Simulation summary

LDA predicts that LiIrSe2 (P-3m1) has a formation energy from the elements of -0.7 eV per atom. Experiment gives ZnO (P63mc) a volume of 11.90 Å³/atom (293 K, diffraction). MACE-MPA-0 (machine-learned potential) predicts that wurtzite ZnO has a cell volume per atom of 12 A^3/atom. MACE-MPA-0 (machine-learned potential) predicts that NiCu3In2 (P-3m1) (-1.2% biaxial strain in the (10-10) plane) (remark: without LO-TO splitting) has a highest optical phonon frequency at Γ of 194 cm⁻¹. PET-OMAD-S (machine-learned potential) gives ordered In0.25Ga0.75P0.5Sb0.5 (R3m) (shear strain of +1.5% between the [11-20] and [1-100] directions) a lowest q = 0 optical phonon frequency ν_opt (minus sign if imaginary) of 29.31 cm⁻¹. r²SCAN gives BaAuZn2Ga (Imm2) (P = 2 GPa) (remark: without LO-TO splitting) a highest optical phonon frequency at Γ of 180 cm⁻¹. r²SCAN predicts that HfPtCuIn (F-43m) has a formation energy from the elements of -0.6 eV per atom. optB88-vdW gives Sn2Te3 (R-3m) a cell volume per atom of 33 A^3/atom. vdW-DF2 gives Ca2In2S5 (P-3m1) ((0001) biaxial strain, ε = -1.6%) (remark: without LO-TO splitting) a highest optical phonon frequency at Γ of 378 cm⁻¹. r2SCAN-L predicts that ordered Pb2CdS1.5Se1.5 (C2/m) has a calculated energy gap of 0.7 eV. SG4 gives ordered Mg0.5Cd0.25Hg0.25S0.25Se0.75 (Amm2) an effective mass of electrons of 0.12 m_0. r2SCAN+rVV10 predicts that CaY2SnO6 (R3) (remark: doubtful) has a hole effective mass (harmonic mean over directions) of 2.340 m_0. r2SCAN+D3(BJ)-ATM predicts that TiRuAl2 (Fm-3m) has a cell volume per atom of 14 A^3/atom. GGA-PBEsol predicts that Na2CdSnSe4 (I-4) has an effective mass of electrons of 0.21 m_0. HSE06 predicts that In2Al5As4P3 (R3m) ((0001) biaxial strain, ε = +0.5%) has a calculated energy gap of 1.6 eV. LDA predicts that MgCd2S2Te (Imm2) has a cell volume per atom of 26 A^3/atom. HSE06 gives SrSn2SbAs (C2/m) a ΔH_mix relative to SrSn2Sb2 (R-3m) and SrSn2As2 (R-3m) of 17.55 meV/atom. r2SCAN+rVV10 predicts that Sn2HfSiO6 (R3) has an a-axis length of 5.065 Å, a c-axis length of 20.41 Å, a volumetric mass density of 5.933 g/cm^3, a mean nearest-neighbour distance of 1.896 Å, a shortest Sn–X distance (X in the first shell) of 2.142 Å and a longest Sn–X distance (X = first-shell neighbor) of 2.147 Å. LDA predicts that TiTaWRh (F-43m) has a formation energy from the elements of -0.4 eV per atom. GGA-PBEsol predicts that ordered Sn0.5Ge0.25Si0.25 (C2) (uniaxial strain ε = +1.2% along [100]) has a cell volume per atom of 28 A^3/atom. r²SCAN gives K2GaH5 (P4/mmm) (remark: without LO-TO splitting) a highest optical phonon frequency at Γ of 1472 cm⁻¹. MN15-L gives MoGa3 (Pm-3m) a net magnetic moment μ of 0.0 μB per atom. rVV10 predicts that Al4TeSe2S (Pm) has a calculated minimum direct energy gap of 1.024 eV. r²SCAN gives TaTi2N3 (P63mc) an electronic density of states near the Fermi level (within about 0.4 eV) of 0.462 states/eV per atom. HSE06 predicts that BaSrPdSi (R3m) has a cell volume per atom of 36 A^3/atom.